First-principles data

In5AuLa (#123) was studied in DFT-PBEsol, where its bulk modulus equals 65 GPa. Within DFT-PBEsol, Al4CoIr5 (#123) is found to have a formation energy of -0.70 eV/atom. OsTe2Br12 (#12) was studied in DFT-r2SCAN, where its net magnetic moment equals 0.13 μB/atom. MgMoN2 (P63/mmc) was studied in DFT-r2SCAN, where its volume equals 9.6 Å³/atom. Experimentally, it has a volume of 9.68 Å³/atom (298 K, diffraction). Rh2FeHf3 (#123) was studied in PBEsol+DMFT, where its largest lasting moment of a d shell in the paramagnet equals 0.400 μB, its largest instantaneous moment of a d shell equals 1.712 μB and its mass enhancement of the quasiparticles equals 1.261. Within DFT-PBEsol, AcKCl4 (#123) is found to have a computed band gap of 4.47 eV. Ti2Pt3 (Immm) was studied in DFT (LDA) (remark: doubtful: it includes the strain energy of another functional's geometry), where its formation energy equals -0.94 eV/atom. Within DFT-r2SCAN, Pd3Y2Zn (#123) ((001) biaxial strain, ε = +1%) (remark: doubtful: the k-mesh, or the interpolation on it, may be too coarse) is found to have a lattice constant a of 3.467 Å, a lattice constant c of 9.582 Å, a mean distance to the nearest neighbour of 2.857 Å, a shortest distance from Pd to its first shell of neighbours of 2.686 Å, a longest distance from Pd to its first shell of neighbours of 3.013 Å and a strain normal to the (001) plane of -0.717 %. Be2Cd3S3Te2 (#119) was studied in DFT-r2SCAN, where its elastic constant C33 equals 91.51 GPa, its elastic constant C44 equals 28.18 GPa, its Poisson's ratio (Hill average) equals 0.326, its longitudinal speed of sound in a polycrystal equals 4.343 km/s, its transverse speed of sound in a polycrystal equals 2.207 km/s and its elastic Debye temperature equals 254.8 K. Ac2ZnO4 (#139) was studied in SevenNet-0 (machine-learned potential), where its lowest optical phonon at the zone centre (negative if imaginary) equals -68.33 cm⁻¹. CdBe4Te5 (#156) was studied in DFT-r2SCAN, where its mean electron effective mass equals 0.66 m_e. Within DFT-r2SCAN, D019 GaFe3 (#194) (-1% [0001] uniaxial strain) is found to have a density of states within about 0.2 eV of the Fermi level of 0.511 states/eV per atom, a spin polarisation near the Fermi level of -31.50 % and a largest spin moment on one atom of 2.494 μB. Experimentally, unstrained GaFe3 (Fm-3m) has an ordered moment of 1.5 μB (for Fe, 298 K, site A). MnB2GeO6 (#148) (spins antiparallel between neighbouring (10-11) planes) was studied in DFT-r2SCAN, where its largest spin moment on one atom equals 4.468 μB and its energy relative to the ferromagnetic start equals -1.68 meV per Mn atom. PdNiGe2 (P21/m) (-2.4% uniaxial strain along [001]) was studied in DFT-HSE06, where its computed band gap equals 0.00 eV. Within DFT-HSE06, Ag2F3 (P4/mmm) (remark: doubtful: it includes the strain energy of another functional's geometry) is found to have a formation energy of -0.98 eV/atom. Within rVV10, carbon dioxide-III (#64) (remark: doubtful: two programs disagree under rVV10) is found to have a volume of 14.0 Å³/atom. When CO2 (Pa-3) is measured, the volume is 14.82 Å³/atom (150 K, diffraction).